Simulation summary

VWS2Se2 (P3m1) by PBE+D3(BJ) -> magnetization M 0.14 μB per atom
orthorhombic intermetallic W3Nb3PtAg (Pmmm) by r²SCAN+SOC -> N(E) within ~0.2 eV of EF 0.908 states/eV per atom
TiNbGe2 (Amm2) by PBEsol -> electronic DOS g(EF) 0.457 states/eV per atom, mean magnitude of the group velocity on the Fermi surface 5.609 10⁵ m/s
trigonal indium gallium nitride (InGaN2) (P3m1), P = 4 GPa by GW (G₀W₀@PBE) -> computed Eg (direct) 0.927 eV [observed: In0.5Ga0.5N (alloy, wurtzite, P63mc): band gap 1.75 eV (film, 295 K, optical absorption)]